DFT results

When C₁₂H₈MnN₆O₅ (space group No. 2) is calculated with r2SCAN+rVV10, the mean atomic volume is 10 Å³ per atom.
We ran r2SCAN+U on Ba2MnCrO6 (space group C2/m) and found that its mean atomic volume is 14 Å³ per atom.
When LiMg₂ReN₄ (space group No. 31) is calculated with r2SCAN meta-GGA, the mean atomic volume is 13 Å³ per atom.
We ran r2SCAN meta-GGA on ScRu₂Al₂ (space group No. 127) and found that its mean atomic volume is 15 Å³ per atom.
When SrLaCoRuO₆ (space group No. 7) is calculated with r2SCAN+U, the mean atomic volume is 12 Å³ per atom.
We ran r2SCAN+rVV10 on Y₆SnSe₄ (space group No. 63) and found that its mean atomic volume is 25 Å³ per atom.
When Au₁₄InAl (space group No. 38) is calculated with r2SCAN meta-GGA, the mean atomic volume is 18 Å³ per atom.
When Ca₄Cu₃Zn₂As₅ (space group No. 194) is calculated with r2SCAN meta-GGA, the mean atomic volume is 20 Å³ per atom.
When Ni₃RhB₂ (space group No. 12) is calculated with r2SCAN meta-GGA, the mean atomic volume is 10 Å³ per atom.
We ran r2SCAN+U on inverse spinel MgFe₂O₄ (space group No. 91) and found that its mean atomic volume is 11 Å³ per atom. In experiments on it, the volume is 9.98 Å³/atom (diffraction).
When Ba₉Al₄ (space group No. 87) is calculated with r2SCAN meta-GGA, the mean atomic volume is 44 Å³ per atom.
When RaIrF₆ (space group No. 148) is calculated with r2SCAN meta-GGA, the mean atomic volume is 15 Å³ per atom.
When MgRhIrSi (space group F-43m) is calculated with r2SCAN meta-GGA, the mean atomic volume is 13 Å³ per atom.
We ran r2SCAN+rVV10 on Cs2NaYI6 (space group Fm-3m) and found that its mean atomic volume is 44 Å³ per atom.
We ran r2SCAN+rVV10 on CaZrSe3 (space group P63/mmc) and found that its mean atomic volume is 27 Å³ per atom.
We ran r2SCAN meta-GGA on WRhPt₂ (space group No. 119) and found that its mean atomic volume is 15 Å³ per atom.